Computed values

HSE06 hybrid DFT run on La4IrSeS2 [P2/m] (remark: doubtful: it includes the strain energy of another functional's geometry) finished: formation energy = -1.89 eV per atom
r2SCAN+rVV10 run on intermetallic TaIr [Cmcm] (remark: doubtful: it includes the strain energy of another functional's geometry) finished: formation energy = -0.65 eV per atom
DFT (PBEsol) run on Fe5Si (iron silicide) [P-3m1] finished: formation energy = -0.26 eV per atom
rVV10 run on C9H3Cl2NO2S [C2/c] finished: formation energy = -0.17 eV per atom
MACE-MPA-0 (machine-learned potential) run on Hf2SiNi4Ge4 [Immm] finished: formation energy = -0.38 eV per atom
PET-OMAD-S (machine-learned potential) run on In3AlP2Sb2 [Amm2] finished: formation energy = -0.13 eV per atom
PET-OMat-S (machine-learned potential) run on In2GeTe [I-42d] finished: formation energy = -0.16 eV per atom
r2SCAN meta-GGA run on Tl2NiH4 (thallium nickel hydride) [I4/mmm] finished: formation energy = 0.22 eV per atom
HSE06 hybrid DFT run on ZrGeO4 [I41/amd] finished: formation energy = -2.65 eV per atom
GAM run on Sr2Au2PAs [P-6m2] finished: formation energy = -0.55 eV per atom
DFT (PBEsol) run on ordered Ti2In0.5Ga0.5 [C2/m] finished: formation energy = -0.28 eV per atom
SevenNet-0 (machine-learned potential) run on CuO2 [R-3m] (remark: doubtful: it includes the strain energy of another functional's geometry) finished: formation energy = -0.07 eV per atom
PET-OMat-S (machine-learned potential) run on PtSeTe [P63mc] (remark: doubtful: it includes the strain energy of another functional's geometry) finished: formation energy = -0.06 eV per atom
r2SCAN meta-GGA run on VPd2Au [P4/mmm] finished: formation energy = -0.21 eV per atom
RPA@r2SCAN run on CaSiN2 [I-42d] finished: formation energy = -1.33 eV per atom
HSE06 hybrid DFT run on Na2NiCuAs2 (sodium nickel copper arsenide) [P-6m2] finished: formation energy = -0.20 eV per atom
SevenNet-l3i5 (machine-learned potential) run on HfAl4C5 [R-3m] finished: formation energy = 0.30 eV per atom
HSE06 hybrid DFT run on MnCu4S5 [I-4] (remark: doubtful: it includes the strain energy of another functional's geometry) finished: formation energy = -0.22 eV per atom
DFT (PBEsol) run on PdPtB (palladium platinum boride) [Cm] finished: formation energy = -0.29 eV per atom
PET-MAD-S 1.6 (machine-learned potential) run on In5AlSb6 (indium aluminum antimonide) [Pm] finished: formation energy = -0.24 eV per atom
optPBE-vdW run on In2SnN (indium tin nitride) [P63/mmc] finished: formation energy = 0.23 eV per atom
SCAN run on In5GaP4Sb2 [Pmm2] (remark: doubtful: it includes the strain energy of another functional's geometry) finished: formation energy = -0.25 eV per atom
r2SCAN meta-GGA run on Hf4FeAl2O (hafnium iron aluminum oxide) [P-3m1] (remark: doubtful) finished: formation energy = -0.73 eV per atom
DFT (PBEsol) run on Pb2Hf7O16 (lead hafnium oxide) [R-3] finished: formation energy = -3.27 eV per atom
DFT (PBEsol) run on intermetallic FePdNi [Amm2] finished: formation energy = -0.03 eV per atom
PET-MAD-S 1.6 (machine-learned potential) run on ordered Sn0.25Ge0.125Si0.625 [P1] finished: formation energy = 0.13 eV per atom
PET-MAD-S 1.6 (machine-learned potential) run on In5CuSe6S2 [R3m] finished: formation energy = -0.66 eV per atom
vdW-DF2 run on intermetallic Fe3Co4Ni5 [P4/mmm] (remark: doubtful: it includes the strain energy of another functional's geometry) finished: formation energy = 0.03 eV per atom
SG4 run on La5BiSe4 (lanthanum bismuth selenide) [I4/m] finished: formation energy = -1.80 eV per atom
HSE06 hybrid DFT run on ScAl6GaN8 (scandium aluminum gallium nitride) [P3m1] finished: formation energy = -1.43 eV per atom
r2SCAN-L run on B2 TiRu [Pm-3m] finished: formation energy = -0.78 eV per atom; vs experimental value: formation enthalpy = -154 kJ/mol (by calorimetry)
r2SCAN meta-GGA run on Zn2SnGeAs4 [Ama2] finished: formation energy = -0.21 eV per atom